[r2SCAN] (210) Ti₄MnAl₃ surface (P4/mmm): surface formation energy = 2.02 J/m^2
[DD-RSH-CAM with spin-orbit coupling] NbO₂F (niobium dioxyfluoride) (R3): calculated DD-RSH-CAM minimum direct gap minus fundamental gap = 0.00 eV
[HSE06] CuO (copper(II) oxide) (C2/c): cell volume per atom = 10.1 Å³ per atom [measured: CuO (Cc): volume 10.19 Å³/atom (diffraction)]
[r2SCAN] BaSrAu₂As₂ (Pnnm): shear modulus μ = 34 GPa, Young modulus = 87 GPa
[PBEsol] TiCoPd₂ (P4/mmm): compression modulus = 209 GPa
[r2SCAN+U] Li₂V₃O₅ (P4₁): shear modulus μ = 98 GPa, Young modulus = 243 GPa
[r2SCAN] Mg₃VO₄ (Cmmm): shear modulus μ = 128 GPa, Young modulus = 307 GPa
[r2SCAN] Au₂GeMoO₆ (P-1): net magnetic moment μ = 0.00 Bohr magnetons per atom
[r2SCAN] AcMn₂P₂ (I4/mmm): shear modulus μ = 43 GPa, Young modulus = 109 GPa
[r2SCAN+U] Li₅Mn₇O₁₆ (P2/m): heat of formation = -2.06 eV per atom
[r2SCAN] Sc₂AlN₃ (Pmn2₁), non-spin-polarized: ρ = 3.98 g cm⁻³, atomization energy per atom = 6.29 eV per atom
[r2SCAN] ZnAlGeN₃ (Pna2₁): ρ = 5.18 g cm⁻³, formation energy with respect to competing phases = 6 meV/atom, atomization energy per atom = 4.65 eV per atom
[r2SCAN] Dy₂Mn₃Si₅ (P4/mnc): cell volume per atom = 15.4 Å³ per atom
[r2SCAN+rVV10] Ag₄WTe₄ (P1): heat of formation = 0.09 eV per atom
[r2SCAN+rVV10] Mn₅PtAs₂ (I4/mmm): ρ = 8.30 g cm⁻³, formation energy with respect to competing phases = 21 meV/atom, atomization energy per atom = 4.15 eV per atom, total DOS at the Fermi energy = 0.43 per eV per atom
[r2SCAN] VCr₂Cu (Cmme): heat of formation = 0.04 eV per atom